{"compound": "orthorhombic MgZn3Y2Si4", "space_group": "Fmmm", "method": "DFT (LDA)", "volume [Å³/atom]": 17.2}
{"compound": "tetragonal Tl2SeBr6", "space_group": "I4/m", "method": "DFT (r2SCAN)", "volume [Å³/atom]": 31.8}
{"compound": "orthorhombic aluminum orthotantalate (AlTaO4)", "space_group": "Cmmm", "method": "MACE-MPA-0+D3(BJ) (machine-learned potential)", "volume [Å³/atom]": 10.4, "lab value": "AlTaO4 (C2/m): volume 11.73 Å³/atom (diffraction)"}
{"compound": "rhombohedral Zr2IrCo3", "space_group": "R-3m", "method": "hybrid DFT (HSE06)", "volume [Å³/atom]": 14.1}
{"compound": "orthorhombic Mo4Pt3Rh", "space_group": "Cmm2", "method": "DFT (PBEsol)", "volume [Å³/atom]": 14.7}
{"compound": "PtZn3", "space_group": "I4/mmm", "method": "PET-OMAD-S (machine-learned potential)", "volume [Å³/atom]": 13.7}
{"compound": "monoclinic AgTaWMo", "space_group": "Pm", "method": "DFT (LDA)", "volume [Å³/atom]": 16.0}
{"compound": "monoclinic ruthenium monoaluminide (RuAl)", "space_group": "Pm", "method": "DFT (r2SCAN)", "volume [Å³/atom]": 13.7, "lab value": "RuAl (Pm-3m): volume 13.39 Å³/atom (diffraction)"}
{"compound": "Pb3SnS4", "space_group": "Amm2", "system": "+0.8% biaxial strain in the (001) plane", "method": "optB86b-vdW", "volume [Å³/atom]": 25.5}
{"compound": "tetragonal Ir2ZnGa", "space_group": "P4/mmm", "method": "DFT (r2SCAN)", "volume [Å³/atom]": 13.6}
{"compound": "trigonal AlB3P2As2", "space_group": "P3m1", "system": "-1% isotropic strain within the (0001) plane", "method": "DFT (PBEsol)", "volume [Å³/atom]": 14.2}
{"compound": "orthorhombic BaCu2HfS4", "space_group": "I222", "method": "PET-OMAD-S (machine-learned potential)", "volume [Å³/atom]": 22.6}
{"compound": "wurtzite gallium monophosphide", "space_group": "P63mc", "system": "-1.5% isotropic strain within the (10-10) plane", "method": "optB88-vdW", "volume [Å³/atom]": 20.3, "lab value": "unstrained GaP (F-43m): volume 20.24 Å³/atom (diffraction)"}
{"compound": "rhombohedral Ba2SSe", "space_group": "R-3m", "system": "under uniaxial strain of -0.8% in the [0001] direction", "method": "DFT (r2SCAN)", "volume [Å³/atom]": 34.7}
{"compound": "orthorhombic Cs2Li4BiSb", "space_group": "Pmm2", "method": "hybrid DFT (HSE06)", "volume [Å³/atom]": 32.7}
{"compound": "tetragonal VGeS4", "space_group": "I41md", "method": "DFT (r2SCAN)", "volume [Å³/atom]": 19.0}
{"compound": "orthorhombic RuNO2F6", "space_group": "Cmmm", "system": "at p = 4.5 GPa", "method": "r²SCAN+D3(BJ)", "volume [Å³/atom]": 11.2}
{"compound": "orthorhombic SrMg2InGa", "space_group": "Fmm2", "method": "DFT (r2SCAN)", "volume [Å³/atom]": 26.0}
{"compound": "gamma′-Ni3Al", "space_group": "Pm-3m", "system": "+3.6% biaxial strain in the (110) plane", "method": "HISS", "volume [Å³/atom]": 11.6}
{"compound": "fluorite hafnium dioxide", "method": "GAM", "volume [Å³/atom]": 11.0, "lab value": "volume 11.15 Å³/atom (diffraction)"}
{"compound": "hexagonal NbW4MoC6", "space_group": "P-6m2", "method": "DFT (PBEsol)", "volume [Å³/atom]": 10.4}
{"compound": "tetragonal Ir3Ge", "space_group": "I4/mcm", "method": "MS1", "volume [Å³/atom]": 13.9}
{"compound": "orthorhombic scandium sesquiselenide (Sc2Se3)", "space_group": "Pnma", "system": "+4.5% isotropic strain within the (001) plane", "method": "hybrid DFT (HSE06)", "volume [Å³/atom]": 22.1}
{"compound": "WNi3", "space_group": "Pm-3n", "method": "DFT (r2SCAN)", "volume [Å³/atom]": 11.8}
{"compound": "trigonal NbV5", "space_group": "P-3m1", "method": "DFT (PBEsol)", "volume [Å³/atom]": 13.7}
{"compound": "cubic Si4GeC3", "space_group": "P-43m", "system": "+0.8% isotropic strain within the (001) plane", "method": "DFT (PBEsol)", "volume [Å³/atom]": 12.7}
{"compound": "hexagonal Cr2ZnB", "space_group": "P63/mmc", "method": "DFT (PBEsol)", "volume [Å³/atom]": 11.1}
{"compound": "orthorhombic In4NAs3", "space_group": "Amm2", "system": "-1.5% isotropic strain within the (001) plane", "method": "DFT (r2SCAN)", "volume [Å³/atom]": 24.5}
{"compound": "orthorhombic Ag2GeTe2S", "space_group": "Cmc21", "method": "hybrid DFT (HSE06)", "volume [Å³/atom]": 28.2}
{"compound": "tetragonal BeZnSe2", "space_group": "I-42d", "method": "PBEsol+D3", "volume [Å³/atom]": 19.0}
{"compound": "trigonal HfZrTiS6", "space_group": "P312", "method": "optB88-vdW", "volume [Å³/atom]": 21.2}
{"compound": "trigonal Ga2AlBN4", "space_group": "P3m1", "method": "PET-OMat-S (machine-learned potential)", "volume [Å³/atom]": 10.1}